As measured, undoped LaBS3 (Pna21) has a band gap of 3.18 eV. PBEsol gives a zinc dopant on a boron site in LaBS$_{3}$ (C2/m, No. 12) (1 in 8) a calculated largest E<sub>g</sub> near the Fermi energy of 1.513 eV and a calculated ε(lowest unoccupied) − ε(highest occupied) of 0.000 eV.

PBE0+SOC predicts that neutral As<sub>Sb</sub> (site 4 of 4) in triclinic GaIn<sub>5</sub>As<sub>2</sub>Sb<sub>4</sub> (P1) (36-site supercell) (remark: doubtful) has a calculated largest E<sub>g</sub> near the Fermi energy of 0.800 eV and a calculated ε(lowest unoccupied) − ε(highest occupied) of 0.800 eV.

r²SCAN+rVV10 gives trigonal GaSnInF<sub>6</sub> (P3) (remark: doubtful) a calculated largest E<sub>g</sub> near the Fermi energy of 3.272 eV and a calculated ε(lowest unoccupied) − ε(highest occupied) of 3.272 eV.

HSE06 gives tetragonal Cs<sub>2</sub>BrClF<sub>2</sub> (I4mm) a calculated largest E<sub>g</sub> near the Fermi energy of 4.396 eV and a calculated ε(lowest unoccupied) − ε(highest occupied) of 4.396 eV.

PBEsol gives Li<sub>Na</sub> (site 1 of 2) in orthorhombic TlNa<sub>4</sub>I<sub>5</sub> (Immm) (on 1 of 12 sublattice sites) a calculated largest E<sub>g</sub> near the Fermi energy of 2.901 eV and a calculated ε(lowest unoccupied) − ε(highest occupied) of 2.901 eV.

When undoped ZnV2O6 (C2/m) is measured, the band gap is 2.09 eV (powder, diffuse reflectance). r²SCAN+D3(BJ)-ATM predicts that a neutral O vacancy (2-fold site) in ZnV2O6 (Amm2) (36-atom cell) (remark: doubtful: the cell isn't fully relaxed) has a calculated largest E<sub>g</sub> near the Fermi energy of 1.162 eV and a calculated ε(lowest unoccupied) − ε(highest occupied) of 0.000 eV.

HSE12 gives P substituting for O (site 2 of 2) in LaScBi2O6 (R3) (1 in 24) (remark: doubtful) a calculated largest E<sub>g</sub> near the Fermi energy of 1.646 eV.

HSE06 gives α-stannous fluoride (C2/c) a calculated largest E<sub>g</sub> near the Fermi energy of 4.087 eV and a calculated ε(lowest unoccupied) − ε(highest occupied) of 4.087 eV.

BEEF-vdW gives Sb<sub>Se</sub> (site 1 of 4) in rhombohedral In<sub>2</sub>Zn<sub>3</sub>Se<sub>6</sub> (R3) (on 1 of 18 sublattice sites) a calculated largest E<sub>g</sub> near the Fermi energy of 0.459 eV and a calculated ε(lowest unoccupied) − ε(highest occupied) of 0.000 eV.

r²SCAN predicts that tetragonal VMg<sub>6</sub>CaO<sub>8</sub> (P4/mmm) has a calculated largest E<sub>g</sub> near the Fermi energy of 1.943 eV and a calculated ε(lowest unoccupied) − ε(highest occupied) of 1.133 eV.

N12 gives neutral V<sub>O</sub> in cubic PdZrBa<sub>2</sub>O<sub>6</sub> (Fm-3m) (40-site supercell) a calculated largest E<sub>g</sub> near the Fermi energy of 0.462 eV and a calculated ε(lowest unoccupied) − ε(highest occupied) of 0.462 eV.

HSE06 predicts that a free-standing 2D crystal of ordered ZrS<sub>0.5</sub>Se<sub>1.5</sub> has a calculated largest E<sub>g</sub> near the Fermi energy of 1.335 eV and a calculated ε(lowest unoccupied) − ε(highest occupied) of 1.335 eV.

Measurements on undoped YNbO4 (monoclinic fergusonite, C2/c) find a band gap of 4.55 eV (powder, UV-vis diffuse reflectance). PBEsol predicts that a neutral Nb-on-Y antisite in YNbO4 (P2/c) (24-atom cell) has a calculated largest E<sub>g</sub> near the Fermi energy of 2.706 eV and a calculated ε(lowest unoccupied) − ε(highest occupied) of 0.000 eV.

M05-2X predicts that neutral V<sub>O</sub> (site 4 of 4) in monoclinic Co<sub>2</sub>P<sub>2</sub>O<sub>7</sub> (cobalt pyrophosphate) (P2<sub>1</sub>/c) (44-site supercell) (remark: not the ground state) has a calculated largest E<sub>g</sub> near the Fermi energy of 8.055 eV, a calculated ε(lowest unoccupied) − ε(highest occupied) of 8.055 eV, a net spin magnetization integrated over the cell of 24 μB and a maximum spin magnetic moment on a single atom of 2.824 μB.

HSE06+D3 gives C<sub>N</sub> in orthorhombic SbN<sub>2</sub>F<sub>5</sub> (Immm) (on 1 of 8 sublattice sites) a calculated largest E<sub>g</sub> near the Fermi energy of 3.598 eV, a calculated ε(lowest unoccupied) − ε(highest occupied) of 3.598 eV and a net spin magnetization integrated over the cell of 1 μB.

HSE06 predicts that tetragonal AlAgSiO<sub>4</sub> (I-4) has a calculated largest E<sub>g</sub> near the Fermi energy of 4.061 eV and a calculated ε(lowest unoccupied) − ε(highest occupied) of 4.061 eV.

HSE06 predicts that neutral N<sub>C</sub> (next to 1 H) in a sheet of CuC<sub>3</sub>NH<sub>4</sub>I (40-site supercell) has a calculated largest E<sub>g</sub> near the Fermi energy of 1.955 eV, a calculated ε(lowest unoccupied) − ε(highest occupied) of 1.955 eV, a net spin magnetization integrated over the cell of 1 μB and a maximum spin magnetic moment on a single atom of 0.217 μB.

When AlSb (F-43m) is measured, the band gap is 1.62 eV (zincblende). HSE06 gives AlSb (aluminum antimonide) a calculated largest E<sub>g</sub> near the Fermi energy of 1.767 eV and a calculated ε(lowest unoccupied) − ε(highest occupied) of 1.767 eV.

GW (G₀W₀@r²SCAN) gives Tl substituting for In in InGaAlP3 (P21) (1 in 8) a calculated largest E<sub>g</sub> near the Fermi energy of 2.082 eV and a calculated ε(lowest unoccupied) − ε(highest occupied) of 2.082 eV.

In the lab, undoped AgAlO2 (R-3m) shows an optical gap of 3.6 eV (powder, diffuse reflectance). HISS predicts that As<sub>Al</sub> in alpha-silver aluminate (on 1 of 16 sublattice sites) has a calculated largest E<sub>g</sub> near the Fermi energy of 2.586 eV and a calculated ε(lowest unoccupied) − ε(highest occupied) of 2.586 eV.

PBEsol predicts that orthorhombic GeSi<sub>5</sub> (Amm2) has a calculated largest E<sub>g</sub> near the Fermi energy of 0.245 eV and a calculated ε(lowest unoccupied) − ε(highest occupied) of 0.245 eV.

Experiment gives undoped BAs (zincblende, F-43m) a band gap of 1.82 eV. M08-HX predicts that Bi<sub>As</sub> in cubic boron arsenide (on 1 of 27 sublattice sites) has a calculated largest E<sub>g</sub> near the Fermi energy of 3.550 eV and a calculated ε(lowest unoccupied) − ε(highest occupied) of 3.550 eV.

TM gives monoclinic ScYK<sub>2</sub>Te<sub>4</sub> (P2/m) a calculated largest E<sub>g</sub> near the Fermi energy of 1.113 eV and a calculated ε(lowest unoccupied) − ε(highest occupied) of 1.113 eV.

SOGGA11 predicts that Rb substituting for Cs (site 1 of 2) in Cs3RhF6 (R-3) (1 in 9) (remark: doubtful: this method may have relaxed the cell to another structure than the given one) has a calculated largest E<sub>g</sub> near the Fermi energy of 1.875 eV and a calculated ε(lowest unoccupied) − ε(highest occupied) of 1.875 eV.

Measurements on LiNb3O8 (P21/c) find a band gap of 3.89 eV (powder, optical absorption edge). HSE06 predicts that LiNb3O8 (P1) has a calculated largest E<sub>g</sub> near the Fermi energy of 3.837 eV and a calculated ε(lowest unoccupied) − ε(highest occupied) of 3.837 eV.

Experimentally, undoped Mg2SiO4 (forsterite, olivine, Pnma) has a band gap of 8.8 eV (approximate). DD-r²SCANH predicts that Ga<sub>Mg</sub> (site 1 of 2) in trigonal Mg<sub>2</sub>SiO<sub>4</sub> (magnesium orthosilicate) (P-3m1) (on 1 of 12 sublattice sites) has a calculated largest E<sub>g</sub> near the Fermi energy of 4.065 eV, a calculated ε(lowest unoccupied) − ε(highest occupied) of 3.429 eV, a net spin magnetization integrated over the cell of 1 μB and a maximum spin magnetic moment on a single atom of 0.537 μB.

As measured, GaP (F-43m) has a band gap of 2.25 eV (p-type). HSE06 gives Se substituting for Ga in zinc-blende GaP (F-43m) (6.25% Se) (remark: doubtful) a calculated largest E<sub>g</sub> near the Fermi energy of 0.639 eV.

In the lab, undoped LaPO4 (P21/c) shows a band gap of 8.7 eV. r²SCAN gives Cl substituting for O (site 2 of 4) in LaPO4 (P21/c) (1 in 16) (remark: doubtful: it relaxed to a cell whose proportions differ from the given one's by over 8%) a calculated largest E<sub>g</sub> near the Fermi energy of 2.136 eV and a calculated ε(lowest unoccupied) − ε(highest occupied) of 1.750 eV.

HSE06 predicts that neutral V<sub>F</sub> in rhombohedral InCsF<sub>3</sub> (R-3) (30-site supercell) has a calculated largest E<sub>g</sub> near the Fermi energy of 2.050 eV, a calculated ε(lowest unoccupied) − ε(highest occupied) of 0.934 eV, a net spin magnetization integrated over the cell of 1 μB and a maximum spin magnetic moment on a single atom of 0.150 μB.

HSE06 gives monoclinic SnAg<sub>2</sub>BaS<sub>2</sub>Se<sub>2</sub> (C2) a calculated largest E<sub>g</sub> near the Fermi energy of 1.188 eV and a calculated ε(lowest unoccupied) − ε(highest occupied) of 1.188 eV.

rVV10 gives monoclinic Ba<sub>2</sub>CN<sub>2</sub>Br<sub>2</sub> (C2/m) a calculated largest E<sub>g</sub> near the Fermi energy of 3.453 eV and a calculated ε(lowest unoccupied) − ε(highest occupied) of 3.453 eV.

HSE06 gives a neutral Te-on-Pb antisite (next to 1 Se and 5 Te) in Pb4Cd3SeTe6 (P-1) (28-atom cell) a calculated largest E<sub>g</sub> near the Fermi energy of 0.623 eV and a calculated ε(lowest unoccupied) − ε(highest occupied) of 0.623 eV.